Simulation summary

MnFe3CoNi (Pm), on the lattice of MnFe3PdNi by GGA-PBEsol => DOS within ~0.2 eV of EF 1.463 states/eV per atom, spin polarisation near the Fermi level -10.63 %, max. atomic spin moment ms 2.510 μ_B
CdBe7S5Se3 (P3m1, No. 156) by r²SCAN => energy at which optical absorption first reaches 10 per micrometre 4.763 eV, reflectance (589 nm) 17.77 %, index of refraction n for 589 nm light 2.458, k at 589 nm 0.000, index of refraction n for 193 nm light 3.807, k at 193 nm 1.446
Sc-Ta-Pt-Ga compound ScTaPt4Ga2 (P-6m2, No. 187), at a pressure of 3 GPa by r²SCAN => lattice constant a 4.228 Å, cell parameter along the c axis 8.469 Å, density ρ 14.51 g/cm3, average distance from each atom to its closest neighbor 2.607 Å, shortest Pt–X distance (X in the first shell) 2.516 Å, longest Pt bond length in the first coordination shell 2.915 Å
Kr (Fm-3m, No. 225) by HISS => theoretical smallest direct gap 9.284 eV, median optical transition energy 14.84 eV; vs measured: Kr (solid, Fm-3m): band gap = 11.6 eV (single crystal)
calcium vanadium oxide Ca3V2O7 (I4/mmm, No. 139) by GGA-PBEsol => net spin moment 0.01 Bohr magnetons per atom
ordered Cd0.6Zn0.4Te (Cm, No. 8), ε_biax = -1.6% in the (100) plane by r²SCAN => theoretical smallest direct gap 1.316 eV; vs measured: Cd0.6Zn0.4Te (alloy, F-43m): band gap = 1.84 eV (film, 4.5 K, exciton photoluminescence plus binding energy)
Fe-Pt compound FePt (Pmma, No. 51) by GGA-PBEsol => net spin moment 0.00 Bohr magnetons per atom; vs measured: FePt (P4/mmm): net moment = 1.7 μB/atom
Mg2PbCl6 (P-31m), +1.5% biaxial strain in the (0001) plane by HSE (remark: doubtful) => electron effective mass 0.85 m_e
HfIr6Ge6 (P6/mmm) by r²SCAN => theoretical energy band gap 0.00 eV
C20H8N2S4 (P21/c), at 1 GPa by DD-RSH-CAM => theoretical energy band gap 3.46 eV
MgGe2O5 (Cmcm, No. 63) by GGA-PBEsol => atomic volume 10.7 Å3/atom
Hf-Pt-Ni-Al compound Hf3Pt2NiAl3 (P-62m, No. 189), +1.6% uniaxial deformation along [0001] by DFT-LDA => theoretical energy band gap 0.00 eV